We ran PBEsol+D3 on a (0001)-oriented surface of trigonal Te in P3121 (6.0 Å thick) and found that its ionization potential is 5.48 eV. When Te (P3121) is measured, the ionisation energy is 4.9 eV (photoemission threshold).
When AuGa in Pnma is calculated with GGA-PBE, the mean atomic volume is 18.4 Å^3/atom. Experiment gives it a volume of 17.14 Å³/atom (diffraction).
We ran HSE06@PBE on a sheet of ordered In0.5Ga0.5Se in P63mc (3 monolayers) and found that its calculated E_gap is 1.38 eV.
We ran GGA-PBEsol on CdCrSe2 in R3m and found that its N(E) within ~0.2 eV of EF is 0.524 states/eV per atom, its avg. Fermi velocity vF is 2.958 10⁵ m/s, its spin polarization near the Fermi level is 100 % and its highest spin moment of any atom is 3.580 Bohr magnetons.
We ran GGA-PBEsol on AlGa3As2N2 in Fmm2 and found that its N(E) within ~0.4 eV of EF is 0.128 states/eV per atom and its mixing energy relative to Ga2AsN and Al2AsN in the P-4m2 structure is -1.766 meV/atom.
We ran r2SCAN+rVV10 on a (11-20)-oriented surface of Sc2CS in P3m1 (5.6 Å thick) (remark: doubtful: it includes the strain energy of another functional's geometry) and found that its surface energy γ is 1.08 J m-2.
When C-site Cl in Zr2CSn MAX phase (1-in-8 replacement) is calculated with GGA-PBE, the N(E) within ~0.4 eV of EF is 0.388 states/eV per atom.
When N substituting for P (next to 4 Ga) in InGa2P2As in P3m1 (1 in 8) is calculated with PBE+D4, the substitutional energy is 1.42 eV.
We ran MACE-MPA-0+D3(BJ) (machine-learned potential) on a neutral vacant Ge site in HfGeTe4 in Cmc21 (36-atom supercell, elemental reference states) and found that its defect formation energy is 1.27 eV.
We ran HSE on YAlO3 in R-3c and found that its calculated minimum vertical band gap is 6.867 eV.
When a (100) film of ordered W0.5Mo0.5Si2 (approximately 8 Å in thickness, {001}-oriented in the parent tetragonal frame, aluminum in place of the outermost silicon) is calculated with LDA, the N(E) within ~0.2 eV of EF is 0.774 states/eV per atom.
We ran GGA-PBEsol on a (100) film of Au3In (with a thickness of about 7 Å) and found that its N(E) within ~0.2 eV of EF is 0.433 states/eV per atom.
We ran optB88-vdW on Se-site As in NaLaOSe in R3m (1-in-13 replacement) and found that its net magnetic moment of the simulation cell (spin only) is 1 Bohr magnetons and its highest spin moment of any atom is 0.561 Bohr magnetons.
When Co-site Zn in FeCoPtNi in Pmmm (25% Zn substitution) is calculated with LDA, the N(E) within ~0.4 eV of EF is 0.856 states/eV per atom, the spin polarization near the Fermi level is -41.61 %, the net magnetic moment of the simulation cell (spin only) is 19.88 Bohr magnetons and the highest spin moment of any atom is 2.856 Bohr magnetons.
We ran r²SCAN on a (0001)-oriented surface of β-Sn3N4 in P63/m (8.6 Å thick) and found that its average nearest-neighbor distance ⟨dNN⟩ is 2.010 Å, its distance between the top and bottom atomic planes of the slab is 7.604 Å and its shortest interatomic distance is 1.951 Å.
We ran GGA-PBE on TiAg3 in Imm2 and found that its mean atomic volume is 17.6 Å^3/atom.
We ran GGA-PBEsol on Cd8Zn4Se3S5Te4 in P1 and found that its ΔEf is -0.53 eV per atom.
When ordered Al0.75Ga0.25N in Pm-3m is calculated with GGA-PBEsol, the highest zone-center phonon frequency of the computed cell is 674.3 1/cm and the mixing energy relative to AlN and GaN in the Fm-3m structure is 28.41 meV/atom.
When a (010)-oriented surface of Y2HfSiO7 in Cm (9.2 Å thick) is calculated with MACE-MPA-0 (machine-learned potential), the surface energy γ is 1.18 J m-2.
We ran PBE+D3(BJ) on Mo3VS8 in Pmm2 and found that its ΔEf is -1.00 eV per atom.
We ran SevenNet-0 (machine-learned potential) on O-site P (site 1 of 8) in SiO2 in P1 (1-in-16 replacement) and found that its substitutional energy is 5.37 eV.
We ran PBE+D3(BJ) on K5CuSb2 in R-3m and found that its mean atomic volume is 34.3 Å^3/atom.
We ran GGA-PBE on neutral O in an interstitial position in rock-salt ZrN in Fm-3m (32-atom simulation cell, Zr-rich chemical potentials) and found that its defect formation energy is -0.13 eV.
We ran GGA-PBEsol on ordered GaAs0.75P0.25 in P-43m and found that its mean atomic volume is 22.0 Å^3/atom.
We ran GGA-PBEsol on a (010)-oriented surface of CoNiGe2 in Pmn21 (5.3 Å thick) and found that its average nearest-neighbor distance ⟨dNN⟩ is 2.350 Å, its distance between the top and bottom atomic planes of the slab is 4.520 Å and its shortest interatomic distance is 2.337 Å.
We ran MACE-MPA-0 (machine-learned potential) on a neutral O interstitial in HfN in I4/mmm (under +0.75% of biaxial strain in the (001) plane, 32-atom cell, N-rich) and found that its defect formation energy is -1.09 eV.
When neutral As on the Zn site in NaZnAs in P4/nmm (referenced to the elemental phases, 24 atoms per supercell, biaxial ε∥ = +2.25% in (001)) is calculated with PET-OMat-S (machine-learned potential), the defect formation energy is 1.76 eV.
We ran GGA-PBE on Al-site Ni in SiAl2 in I4/mmm (1-in-18 replacement) (remark: doubtful: the k-mesh, or the interpolation on it, may be too coarse) and found that its substitutional energy is -1.03 eV.
We ran optB88-vdW on MgPb3 in P-6m2 and found that its N(E) within ~0.2 eV of EF is 0.482 states/eV per atom and its avg. Fermi velocity vF is 10.81 10⁵ m/s.
When a neutral Ti vacancy (site 1 of 3) in NbTi3C2Si2 in Pmm2 (32-atom cell, from the pure elements) is calculated with PET-OMAD-S (machine-learned potential), the defect formation energy is 3.50 eV.
When O-site F (next to 1 Ge and 2 Si) in ordered Ge0.5Si0.5O2 in Cmmm (1-in-16 replacement) is calculated with SevenNet-l3i5 (machine-learned potential), the substitutional energy is 0.35 eV.
When a sheet of BiSbI6 is calculated with GGA-PBE, the ΔEf is -0.58 eV per atom.